First-principles data

compound  space group  system  theory  remark  result  experiment
GaAl3N4  P21  In substituting for Ga, 1 in 4  r2SCAN  -  calculated widest band gap in the vicinity of the Fermi level 3.855 eV; calculated E_LUMO − E_HOMO 3.855 eV  Al0.75Ga0.25N (alloy, wurtzite, P63mc): band gap = 5.25 eV (film, 300 K, deep-UV photoluminescence)
Ti3ZnAl  Cmcm  -  PBEsol  without LO-TO splitting  maximum zone-center phonon frequency (no LO-TO splitting) 333 cm⁻¹  -
Al5Sc6Zn  Cmmm  -  HSE06  -  calculated VBM–CBM gap 0.00 eV  -
RhSc4Zr  C2/m  (110) surface, t_film = 9.4 Å  vdW-DF-cx  doubtful: it includes the strain energy of another functional's geometry  surface formation energy 1.84 J/m2  -
Cs2F4Hg  I4/mmm  (001) surface, t_film = 21.4 Å  PBEsol  -  IP 5.01 eV  -
AgInSn3  C2/m  (001) surface, t_film = 11.6 Å  v2-sregTM  -  WF 4.07 eV  -
HgPSb  P3m1  Bi substitutional on Sb, on 1 of 9 sublattice sites  HSE06  -  electronic density of states near the Fermi level (within about 0.4 eV) 0.257 states/eV per atom  -
Ag2Rb2Se4Th  C2/m  Sb substitutional on Se (4-fold site), dopant: Sb, 12.5%  r2SCAN+D3(BJ)  doubtful  total magnetic moment per cell 0.333 μ_B; maximum site-projected spin moment 0.095 μ_B  -